DFT results

compound	space group	case	functional	result	observed
CsCl-type RhZr	-	-	PBEsol, harmonic	minimum PBEsol ω_opt at Γ (< 0 if imaginary) 163 cm-1; PBEsol wavenumber of the highest mode at q = 0 with no LO-TO correction 163 cm-1; PBEsol frequency of the softest cell-doubling mode (negative values denote imaginary modes) 57 cm-1; most negative phonon frequency in PBEsol (negative denotes imaginary, 0 if there are no imaginary modes) -40 cm-1; maximum phonon frequency (PBEsol) 229 cm-1	-
NaCl-type zirconium monoarsenide	-	-	PBEsol, harmonic	minimum PBEsol ω_opt at Γ (< 0 if imaginary) 241 cm-1; PBEsol wavenumber of the highest mode at q = 0 with no LO-TO correction 241 cm-1; PBEsol frequency of the softest cell-doubling mode (negative values denote imaginary modes) 68 cm-1; PBEsol minimum phonon frequency ω_min (negative if imaginary, otherwise set to 0) 0 cm-1; maximum phonon frequency (PBEsol) 248 cm-1; mean vibrational frequency calculated with the PBEsol functional 163 cm-1	-
MgZnNF	P4/mmm	element: Zn	PBEsol, harmonic	minimum PBEsol ω_opt at Γ (< 0 if imaginary) 68 cm-1; PBEsol wavenumber of the highest mode at q = 0 with no LO-TO correction 723 cm-1; PBEsol frequency of the softest cell-doubling mode (negative values denote imaginary modes) 64 cm-1; PBEsol minimum phonon frequency ω_min (negative if imaginary, otherwise set to 0) 0 cm-1; maximum phonon frequency (PBEsol) 813 cm-1; mean vibrational frequency calculated with the PBEsol functional 283 cm-1	-
P8PdW	P-31c, no. 163	-	PBEsol, harmonic	minimum PBEsol ω_opt at Γ (< 0 if imaginary) 124 cm-1; PBEsol wavenumber of the highest mode at q = 0 with no LO-TO correction 441 cm-1; PBEsol frequency of the softest cell-doubling mode (negative values denote imaginary modes) 82 cm-1; PBEsol minimum phonon frequency ω_min (negative if imaginary, otherwise set to 0) 0 cm-1; maximum phonon frequency (PBEsol) 441 cm-1; mean vibrational frequency calculated with the PBEsol functional 285 cm-1	-
As4Ca3Y5	R-3m, no. 166	element: Ca	PBEsol, harmonic	minimum PBEsol ω_opt at Γ (< 0 if imaginary) 38 cm-1; PBEsol wavenumber of the highest mode at q = 0 with no LO-TO correction 217 cm-1; PBEsol frequency of the softest cell-doubling mode (negative values denote imaginary modes) 10 cm-1; PBEsol minimum phonon frequency ω_min (negative if imaginary, otherwise set to 0) 0 cm-1; maximum phonon frequency (PBEsol) 217 cm-1; mean vibrational frequency calculated with the PBEsol functional 141 cm-1	-
zincblende beryllium selenide	F-43m, no. 216	-	PBEsol, harmonic	minimum PBEsol ω_opt at Γ (< 0 if imaginary) 509 cm-1; PBEsol wavenumber of the highest mode at q = 0 with no LO-TO correction 509 cm-1; PBEsol frequency of the softest cell-doubling mode (negative values denote imaginary modes) 98 cm-1; PBEsol minimum phonon frequency ω_min (negative if imaginary, otherwise set to 0) 0 cm-1; maximum phonon frequency (PBEsol) 610 cm-1; mean vibrational frequency calculated with the PBEsol functional 328 cm-1	BeSe (F-43m): highest zone-centre phonon = 501 cm⁻¹ (film, Raman scattering)
LiSm(CO3)2	R-3	-	PBEsol, harmonic	minimum PBEsol ω_opt at Γ (< 0 if imaginary) -11 cm-1; PBEsol wavenumber of the highest mode at q = 0 with no LO-TO correction 1430 cm-1; PBEsol frequency of the softest cell-doubling mode (negative values denote imaginary modes) -72 cm-1; PBEsol minimum phonon frequency ω_min (negative if imaginary, otherwise set to 0) -72 cm-1; maximum phonon frequency (PBEsol) 1540 cm-1	-
chalcopyrite zinc silicon diarsenide	I-42d, no. 122	-	PBEsol, harmonic	minimum PBEsol ω_opt at Γ (< 0 if imaginary) 72 cm-1; PBEsol wavenumber of the highest mode at q = 0 with no LO-TO correction 390 cm-1; PBEsol frequency of the softest cell-doubling mode (negative values denote imaginary modes) 60 cm-1; PBEsol minimum phonon frequency ω_min (negative if imaginary, otherwise set to 0) 0 cm-1; highest lattice vibrational frequency ν_max at the PBEsol level 411 cm-1; mean vibrational frequency calculated with the PBEsol functional 211 cm-1	-
platinum monogermanide	P63/mmc, no. 194	-	PBEsol, harmonic	minimum PBEsol ω_opt at Γ (< 0 if imaginary) 51 cm-1; PBEsol wavenumber of the highest mode at q = 0 with no LO-TO correction 208 cm-1; PBEsol frequency of the softest cell-doubling mode (negative values denote imaginary modes) -38 cm-1; PBEsol minimum phonon frequency ω_min (negative if imaginary, otherwise set to 0) -38 cm-1; maximum phonon frequency (PBEsol) 229 cm-1	-
half-Heusler lithium zinc antimonide	-	element: Sb	PBEsol, harmonic	minimum PBEsol ω_opt at Γ (< 0 if imaginary) 179 cm-1; PBEsol wavenumber of the highest mode at q = 0 with no LO-TO correction 250 cm-1; PBEsol frequency of the softest cell-doubling mode (negative values denote imaginary modes) 50 cm-1; PBEsol minimum phonon frequency ω_min (negative if imaginary, otherwise set to 0) 0 cm-1; maximum phonon frequency (PBEsol) 321 cm-1; mean vibrational frequency calculated with the PBEsol functional 170 cm-1	-
BaHg2Pb2	I4/mmm	element: Ba	PBEsol, harmonic	minimum PBEsol ω_opt at Γ (< 0 if imaginary) 24 cm-1; PBEsol wavenumber of the highest mode at q = 0 with no LO-TO correction 128 cm-1; PBEsol frequency of the softest cell-doubling mode (negative values denote imaginary modes) 21 cm-1; PBEsol minimum phonon frequency ω_min (negative if imaginary, otherwise set to 0) 0 cm-1; maximum phonon frequency (PBEsol) 133 cm-1; mean vibrational frequency calculated with the PBEsol functional 63 cm-1	-
AcTe2Tl	R-3m, no. 166	-	PBEsol, harmonic	minimum PBEsol ω_opt at Γ (< 0 if imaginary) 42 cm-1; PBEsol wavenumber of the highest mode at q = 0 with no LO-TO correction 113 cm-1; PBEsol frequency of the softest cell-doubling mode (negative values denote imaginary modes) 28 cm-1; PBEsol minimum phonon frequency ω_min (negative if imaginary, otherwise set to 0) 0 cm-1; maximum phonon frequency (PBEsol) 133 cm-1; mean vibrational frequency calculated with the PBEsol functional 71 cm-1	-
C6La	P63/mmc, no. 194	-	PBEsol, harmonic	minimum PBEsol ω_opt at Γ (< 0 if imaginary) 72 cm-1; PBEsol wavenumber of the highest mode at q = 0 with no LO-TO correction 1536 cm-1; PBEsol frequency of the softest cell-doubling mode (negative values denote imaginary modes) 44 cm-1; PBEsol minimum phonon frequency ω_min (negative if imaginary, otherwise set to 0) 0 cm-1; maximum phonon frequency (PBEsol) 1536 cm-1; mean vibrational frequency calculated with the PBEsol functional 753 cm-1	-
Ba2O6PbTe	R-3, no. 148	element: Te	PBEsol, harmonic	minimum PBEsol ω_opt at Γ (< 0 if imaginary) 45 cm-1; PBEsol wavenumber of the highest mode at q = 0 with no LO-TO correction 635 cm-1; PBEsol frequency of the softest cell-doubling mode (negative values denote imaginary modes) 14 cm-1; PBEsol minimum phonon frequency ω_min (negative if imaginary, otherwise set to 0) 0 cm-1; maximum phonon frequency (PBEsol) 645 cm-1; mean vibrational frequency calculated with the PBEsol functional 258 cm-1	-
LaSi	Cmcm	-	PBEsol, harmonic	minimum PBEsol ω_opt at Γ (< 0 if imaginary) 111 cm-1; PBEsol wavenumber of the highest mode at q = 0 with no LO-TO correction 332 cm-1; PBEsol frequency of the softest cell-doubling mode (negative values denote imaginary modes) 45 cm-1; PBEsol minimum phonon frequency ω_min (negative if imaginary, otherwise set to 0) 0 cm-1; maximum phonon frequency (PBEsol) 332 cm-1; mean vibrational frequency calculated with the PBEsol functional 173 cm-1	-
CuRu2Sb	Fm-3m, no. 225	element: Sb	PBEsol, harmonic	minimum PBEsol ω_opt at Γ (< 0 if imaginary) 139 cm-1; PBEsol wavenumber of the highest mode at q = 0 with no LO-TO correction 222 cm-1; PBEsol frequency of the softest cell-doubling mode (negative values denote imaginary modes) 74 cm-1; PBEsol minimum phonon frequency ω_min (negative if imaginary, otherwise set to 0) 0 cm-1; maximum phonon frequency (PBEsol) 246 cm-1; mean vibrational frequency calculated with the PBEsol functional 160 cm-1	-